First-principles data

compound, space group, experiment, functional, volume [Å³/atom]
ZrTeO5, C2/c, -, r2SCAN, 12.7
GeSe, R-3m, GeSe (Pnma): volume = 22.57 Å³/atom (diffraction), r2SCAN+rVV10, 23.7
MgPSe2S, #12, -, r2SCAN+rVV10, 23.0
CaAu4Sb2, #62, -, r2SCAN, 22.4
ScZr3Sb2, I4mm, -, r2SCAN, 22.8
Pr2BC, #12, -, r2SCAN+rVV10, 22.4
Cu2HgIn2S5, Cm, -, r2SCAN, 22.1
Ti6NiBi2, #189, -, r2SCAN, 18.4